Comparing methods with experiment: lattice constant a

Cs2RbGaF6 (Fm-3m)
- calculated, DFT-PBE: 9.35 Å
- calculated, DFT-r2SCAN: 9.154 Å
- calculated, DFT-HSE06: 9.237 Å
- experiment: 9.129 Å (cubic Fm-3m)

Ba3In2O5Cl2 (I4/mmm)
- calculated, DFT-PBEsol: 4.234 Å
- calculated, DFT-r2SCAN: 4.254 Å
- experiment: 4.236 Å (diffraction)
- experiment: 4.236 Å

Rb3Au3Sb2 (R-3m)
- calculated, DFT-PBEsol: 6.392 Å
- calculated, DFT-PBE: 6.636 Å
- experiment: 6.443 Å (diffraction)

LuNi4P2 (P42/mnm)
- calculated, DFT-PBE: 7.024 Å
- calculated, DFT-PBEsol: 6.941 Å
- experiment: 7.047 Å (powder X-ray diffraction)

Sr3MnN3 (P63/m)
- calculated, DFT-r2SCAN: 7.631 Å
- calculated, DFT-PBEsol: 7.596 Å
- experiment: 7.642 Å

Mn3Sn (P63/mmc)
- calculated, DFT-HSE06: 5.976 Å
- calculated, OFR2: 5.392 Å
- calculated, PBE0: 5.971 Å
- calculated, DFT-PBE: 5.447 Å
- calculated, DFT (LDA): 5.311 Å
- calculated, AM05: 5.35 Å
- calculated, DFT-PBEsol: 5.362 Å
- calculated, DFT-r2SCAN: 5.801 Å
- experiment: 5.67 Å (diffraction)
- experiment: 5.676 Å (Powder XRD of crushed crystals)
- experiment: 5.665 Å (Ni3Sn (D0_19) type, Mn-saturated at 490-640 C, X-ray diffraction)

Na4HgP2 (R-3m)
- calculated, DFT-PBEsol: 4.97 Å
- calculated, DFT-r2SCAN: 4.97 Å
- experiment: 5.008 Å (single crystal, single-crystal X-ray diffraction)

LiNbO3-type ZnTiO3 (R3c)
- calculated, DFT-r2SCAN: 5.083 Å
- calculated, DFT-PBE: 5.14 Å
- calculated, DFT-PBEsol: 5.076 Å
- calculated, DFT-HSE06: 5.087 Å
- experiment: 5.095 Å (powder X-ray diffraction)